| Compound | Space group | Method | Remark | Volume [Å³ per atom] | experiment |
|---|---|---|---|---|---|
| monoclinic ordered PtSe1.75Te0.25 | Cm | r2SCAN+rVV10 | doubtful: it relaxed to a cell whose proportions differ from the given one's by over 8% | 22 | - |
| orthorhombic NiAl5 | Cmmm | EAM (force field) | - | 15 | - |
| GaAlP2 | I-42d | DFT (PBE) | - | 21 | - |
| orthorhombic PbGeSSe | Pmn21 | PET-OMAD-S (machine-learned potential) | - | 24 | - |
| orthorhombic InGa2AlP4 | Aem2 | DFT (PBE) | - | 22 | - |
| YAl4N5 | I4/m | SevenNet-0 (machine-learned potential) | - | 10 | - |
| rock-salt TlBr | - | DFT (PBE) | - | 39 | TlBr (Pm-3m): volume = 31.52 Å³/atom (diffraction) |
| FePtNi6 | Fm-3m | EAM (force field) | - | 11 | - |
| TaWC | P3m1 | PET-OMAD-S (machine-learned potential) | - | 13 | - |
| trigonal ScAgP2S6 | P-31c | rev-vdW-DF2 | - | 21 | volume = 21.28 Å³/atom (diffraction) |
| orthorhombic Ti2TaVO8 | Pmm2 | DFT (PBEsol) | - | 17 | - |
| orthorhombic MgInAl2Si2 | Pmn21 | PET-MAD-S 1.6 (machine-learned potential) | - | 19 | - |
| hexagonal AlB2 | P6/mmm | DFT (PBE) | - | 9 | - |
| monoclinic LuTiO3Cl | C2/m | DFT (PBE) | - | 15 | - |
| monoclinic Ca5CdO6 | P2/m | MACE-MPA-0 (machine-learned potential) | - | 14 | - |
| cubic Ge | Ia-3 | MACE-MPA-0 (machine-learned potential) | - | 22 | Ge (Fd-3m): volume = 22.63 Å³/atom (diffraction) |
| In3GaAs4 | P3m1 | DFT (r2SCAN) | - | 27 | - |
| monoclinic In4Al3GaP6As2 | Pm | DFT (PBE) | - | 24 | - |
| Ge5C7 | Cm | DFT (PBEsol) | - | 12 | - |
| LiNbO3-type GaFeO3 | R3c | PET-OMat-S (machine-learned potential) | not the ground state | 10 | - |
| monoclinic TaTi3C4 | C2/m | DFT (PBEsol) | - | 10 | - |
| tetragonal ScGaAl2N4 | P-42m | DFT (PBEsol) | - | 12 | - |
| monoclinic In5GaAs5P | Pm | MACE-MPA-0+D3(BJ) (machine-learned potential) | - | 27 | - |
| SnGeO4 | P-421m | DFT (PBEsol) | - | 11 | - |